{"compound": "face-centered cubic Ti", "system": "neutral H interstitial (H(i)), 27-atom cell", "method": "revPBE", "N(E) within ~0.4 eV of EF [states/eV per atom]": 1.563}
{"compound": "NiAs-type IrSn", "space_group": "P63/mmc", "system": "(10-10) surface, 6.9 Å film", "method": "DFT (PBE)", "N(E) within ~0.2 eV of EF [states/eV per atom]": 0.475}
{"compound": "AuAg", "system": "(11-20)-oriented slab, about 7 Å thick, with Zn for the outermost Ag", "method": "DFT (PBE)", "remark": "doubtful", "N(E) within ~0.2 eV of EF [states/eV per atom]": 0.309}
{"compound": "WMo2Ge6", "space_group": "C2/m", "system": "neutral W on the Ge site (W(Ge)) (next to 5 Ge, 3 Mo and 2 W), 27-atom cell", "method": "DFT (PBEsol)", "mean radial shift ⟨Δr⟩ of the defect's first neighbours (negative if inward) [Å]": -0.018, "maximum host-atom displacement [Å]": 0.095}
{"compound": "SnSi2CGe2", "space_group": "Imm2", "system": "(100) surface, 3.8 Å film", "method": "rev-vdW-DF2", "valence band maximum below the vacuum level [eV]": 5.08}
{"compound": "SnGe3", "space_group": "P6_3mc", "system": "In substituting for Ge (In(Ge)) (next to 3 Ge and 1 Sn), 1 in 24", "method": "DFT (r2SCAN)", "unit-cell parameter a [Å]": 4.183, "c [Å]": 13.81, "average bond length at the dopant site (4 nearest neighbors) [Å]": 2.642, "change in average atomic volume [%]": 1.127}
{"compound": "Mg2SiGeO6", "space_group": "Cm", "method": "HSE06@PBE", "calculated electronic band gap [eV]": 4.96}
{"compound": "Ca4SeO3", "space_group": "Pm-3m", "method": "DFT (PBEsol)", "remark": "doubtful: the cell and its end members may not have kept one structure", "energy of mixing ΔE_mix (reference states: CaSe and CaO, both in space group Fm-3m) [meV atom⁻¹]": 382.9}
{"compound": "Ga2SbBi(11-20) surface", "space_group": "R3m", "system": "9.0 Å film", "method": "DFT (PBE)", "valence band maximum below the vacuum level [eV]": 4.27}
{"compound": "As2Se3", "space_group": "C2/m", "system": "ultrathin sheet, 1 layer", "method": "HSE03", "calculated minimum direct energy gap [eV]": 1.252, "measured": "bulk As2Se3 (phase not stated): smallest direct gap = 2.2 eV (single crystal, optical absorption and photoconduction)"}
{"compound": "KSb", "space_group": "P21/c", "system": "(010) surface, 10.6 Å film", "method": "HSE06@PBE", "remark": "doubtful: the gap is so narrow that the bands may be crossed or inverted", "calculated minimum direct energy gap [eV]": 0.189, "measured": "bulk KSb (P21/c): band gap = 0.9 eV"}
{"compound": "Si2GeSn", "space_group": "P-4m2", "system": "P substituting for Ge (P(Ge)), under +2.4% of biaxial strain in the (001) plane, 1 in 8", "method": "DFT (LDA)", "calculated HOMO-LUMO gap [eV]": 0.000}
{"compound": "TaTiSi2(100) surface", "space_group": "Cmmm", "system": "10.5 Å film", "method": "DFT (LDA)", "N(E) within ~0.2 eV of EF [states/eV per atom]": 0.641}
{"compound": "InGaP2(100) surface", "space_group": "Pmn2_1", "system": "8.0 Å film", "method": "HSE06@PBE", "calculated minimum direct energy gap [eV]": 2.038, "measured": "bulk InGaP2 (alloy, F-43m): band gap = 1.9 eV (295 K)"}
{"compound": "Mg3ZnSi4N8", "space_group": "P1", "method": "DFT (PBEsol)", "mass per unit volume [g/cc]": 3.564, "⟨dNN⟩ [Å]": 1.824, "unit-cell parameter a [Å]": 5.006, "b [Å]": 5.267, "c [Å]": 6.409, "average distance between Zn and its 4 nearest neighbours [Å]": 2.056}
{"compound": "Na3Sn(100) surface", "space_group": "I4/mmm", "system": "4.8 Å film", "method": "DFT (PBEsol)", "specific surface energy [J/m2]": 0.28}
{"compound": "Nb2CSn MAX phase", "space_group": "P63/mmc", "system": "O substituting for C, 25% O", "method": "DFT (PBEsol)", "N(E) within ~0.4 eV of EF [states/eV per atom]": 0.508}
{"compound": "Pb3SnTe4", "space_group": "P4/mmm", "system": "Au substituting for Pb (Au(Pb)) (site 2 of 2), 1 in 12", "method": "DFT (PBEsol)", "substitution energy E_sub [eV]": 1.50}
{"compound": "HfWN2(11-20) surface", "space_group": "P-6m2", "system": "8.8 Å film", "method": "vdW-DF-cx", "remark": "doubtful: it includes the strain energy of another functional's geometry", "specific surface energy [J/m2]": 2.95}
{"compound": "Ti2WAl9", "space_group": "P4/mmm", "system": "Ga substituting for Al (Ga(Al)) (site 3 of 4), 1 in 18", "method": "DFT (PBEsol)", "substitution energy E_sub [eV]": -0.03}
{"compound": "Ti2W3", "space_group": "C2/m", "method": "DFT (PBE)", "calculated electronic band gap [eV]": 0.00}
{"compound": "GeSi4C4Sn", "space_group": "P3m1", "system": "neutral Si vacancy (site 3 of 4), 30-atom cell, from the pure elements", "method": "r2SCAN+rVV10", "remark": "doubtful: it includes the strain energy of another functional's geometry", "ΔEf [eV]": 4.21}
{"compound": "Ge5Si7", "space_group": "P1", "system": "Ga substituting for Ge (Ga(Ge)) (site 5 of 5), 1 in 10", "method": "PET-MAD-S 1.6 (machine-learned potential)", "substitution energy E_sub [eV]": 0.14}
{"compound": "Al3InGa2P3As3", "space_group": "Cm", "method": "HSE06@PBE", "calculated electronic band gap [eV]": 2.09}